{"formula": "SbAs", "sg": "R3m", "xc": "BLYP", "remark": "it relaxed far from the starting structure", "mean atomic volume [Å³ per atom]": 72.7, "lab value": "SbAs (R-3m): volume = 25.35 Å³/atom (diffraction)"}
{"formula": "tetragonal KO2", "sg": "I4/mmm", "xc": "r2SCANh", "mean atomic volume [Å³ per atom]": 16.9, "lab value": "volume = 18.16 Å³/atom (diffraction)"}
{"formula": "Bi2Br9Cs3 perovskite", "xc": "HSEsol", "mean atomic volume [Å³ per atom]": 38.2, "lab value": "volume = 38.79 Å³/atom (diffraction)"}
{"formula": "C15 Co2Hf", "sg": "Fd-3m, no. 227", "xc": "RPBE", "mean atomic volume [Å³ per atom]": 14.0, "lab value": "volume = 13.68 Å³/atom (diffraction)"}
{"formula": "Bi3(TeO6)(BO3)", "sg": "P63", "xc": "B3LYP", "mean atomic volume [Å³ per atom]": 14.8, "lab value": "volume = 13.97 Å³/atom (293 K, diffraction)"}
{"formula": "B27 SiTi", "xc": "vdW-DF-cx", "mean atomic volume [Å³ per atom]": 14.6}
{"formula": "CsCl-type BrTl", "xc": "PBE0", "mean atomic volume [Å³ per atom]": 32.7, "lab value": "volume = 31.52 Å³/atom (diffraction)"}
{"formula": "CrO4Pb", "sg": "P21/c, no. 14", "xc": "r2SCAN0", "mean atomic volume [Å³ per atom]": 14.6, "lab value": "volume = 14.62 Å³/atom (diffraction)"}